Q: What does r2SCAN+rVV10 give for platinum indium arsenide (PtInAs) (#216)?
A: The shear modulus is 12 GPa and the Young's modulus is 33 GPa.

Q: What does r2SCAN meta-GGA give for Tc3N (P-6m2)?
A: The shear modulus is 192 GPa and the Young's modulus is 488 GPa.

Task: estimate the r2SCAN meta-GGA result for intermetallic CoPd2Ag (#187).
Answer: shear modulus 49 GPa and Young's modulus 133 GPa

Task: estimate the r2SCAN+U result for Cs3NiO2(O2) (#2).
Answer: shear modulus 10 GPa and Young's modulus 26 GPa

Q: What does r2SCAN meta-GGA give for hexagonal GeSb2Te4 (#166)?
A: The shear modulus is 18 GPa and the Young's modulus is 43 GPa.

Task: estimate the r2SCAN meta-GGA result for AlBS3 (Cc).
Answer: shear modulus 35 GPa and Young's modulus 85 GPa

Task: estimate the r2SCAN meta-GGA result for samarium nickel antimonide (Sm3Ni6Sb5) (#174).
Answer: shear modulus 40 GPa and Young's modulus 106 GPa

Task: estimate the r2SCAN+U result for 21R hexagonal perovskite Ba7Ca2Mn5O20.
Answer: shear modulus 61 GPa and Young's modulus 153 GPa

Task: estimate the r2SCAN+D4 result for Si2OS3 (#5).
Answer: shear modulus 27 GPa and Young's modulus 64 GPa

Q: What does r2SCAN meta-GGA give for Hf2TaN3 (P63/mmc)?
A: The shear modulus is 178 GPa and the Young's modulus is 448 GPa.

Task: estimate the r2SCAN+U result for FeB4O7 (Cmcm).
Answer: shear modulus 122 GPa and Young's modulus 310 GPa

Q: What does r2SCAN meta-GGA give for B-Gd2O3?
A: The shear modulus is 62 GPa and the Young's modulus is 162 GPa.
In the lab, it shows a shear modulus of 58 GPa (monoclinic, polycrystal, 293 K, zero porosity, read from graph) and a Young's modulus of 157 GPa (powder, sonic resonance).

Q: What does r2SCAN meta-GGA give for LiRu2O4 (Fd-3m)?
A: The shear modulus is 55 GPa and the Young's modulus is 146 GPa.

Q: What does r2SCAN meta-GGA give for Ba3LaTi4O12 (Im-3m)?
A: The shear modulus is 110 GPa and the Young's modulus is 275 GPa.

Q: What does r2SCAN meta-GGA give for BaTb2PdO5 (Pnma)?
A: The shear modulus is 59 GPa and the Young's modulus is 152 GPa.

Task: estimate the r2SCAN meta-GGA result for barium yttrium vanadium oxide (Ba2YVO6) (#225).
Answer: shear modulus 84 GPa and Young's modulus 214 GPa

Task: estimate the r2SCAN meta-GGA result for NaYAg3Sc3Se8 (#166).
Answer: shear modulus 25 GPa and Young's modulus 67 GPa

Task: estimate the r2SCAN meta-GGA result for Pt3Tl2Se2 (R-3m).
Answer: shear modulus 13.2 GPa and Young's modulus 35 GPa

Q: What does r2SCAN+rVV10 give for Hf3ZrBe2Ge2Te2 (#187)?
A: The shear modulus is 91 GPa and the Young's modulus is 221 GPa.

Task: estimate the r2SCAN+U result for pyroxmangite (MnSiO3).
Answer: shear modulus 47 GPa and Young's modulus 122 GPa

Q: What does r2SCAN+rVV10 give for Pt2SiS6 (#12)?
A: The shear modulus is 31 GPa and the Young's modulus is 76 GPa.

Q: What does r2SCAN meta-GGA give for strontium lanthanum oxide (Sr21La6O26) (#44)?
A: The shear modulus is 56 GPa and the Young's modulus is 140 GPa.

Task: estimate the r2SCAN meta-GGA result for MgZn4O5 (Imm2).
Answer: shear modulus 43 GPa and Young's modulus 117 GPa

Q: What does r2SCAN+rVV10 give for NdTe (Fm-3m)?
A: The shear modulus is 25 GPa and the Young's modulus is 66 GPa.